First-principles data

- Cs2Be2O(P2O7) (space group C2/m, #12): r2SCAN+rVV10 calculated VBM–CBM gap 5.21 eV
- In2SbAs (space group P-4m2, #115): HSE06 calculated VBM–CBM gap 0.14 eV; vs observed: InAs0.50Sb0.50 (alloy, zinc blende, F-43m): band gap = 0.11 eV (film, 5 K, magneto-infrared transmission)
- RbLi2BP2 (space group I4/mmm, #139): LAK calculated VBM–CBM gap 2.19 eV
- BaBiO2F (space group Pmma): r2SCANh calculated VBM–CBM gap 3.76 eV
- LiBeAs (space group R3m, #160): HSE06 calculated VBM–CBM gap 1.66 eV
- KCuTe (space group P6_3/mmc, #194): an optimally tuned hybrid with spin-orbit coupling calculated VBM–CBM gap 2.26 eV
- palmierite-type Ba3Nb2O8: r2SCANh calculated VBM–CBM gap 6.08 eV
- PtBr4 (platinum(IV) bromide) (space group P2_1/c, #14): HSE06 calculated VBM–CBM gap 1.97 eV
- Ba2FeSbO6 (space group Fm-3m, #225): r2SCAN+U calculated VBM–CBM gap 2.36 eV
- Sr2LuSbO6 (space group P2_1/c, #14): G0W0 with spin-orbit coupling calculated VBM–CBM gap 6.02 eV
- SiAsH5 (space group Cmc2_1, #36): HSE06 calculated VBM–CBM gap 5.18 eV
- Sillén X1 phase BaBiO2Br: HSE06 calculated VBM–CBM gap 4.23 eV
- Si2(NH3)O4 (space group R3, #146): HSE06 calculated VBM–CBM gap 6.59 eV
- Fe2OsAs6 (space group Pnnm, #58): HSE06 calculated VBM–CBM gap 1.24 eV
- Zr5Al3 (space group P6_3/mcm, #193): r²SCAN calculated VBM–CBM gap 0.00 eV
- TlInS2 (space group R-3m): rev-vdW-DF2 calculated VBM–CBM gap 0.52 eV; vs observed: TlInS2 (C2/c): band gap = 2.2 eV (indirect)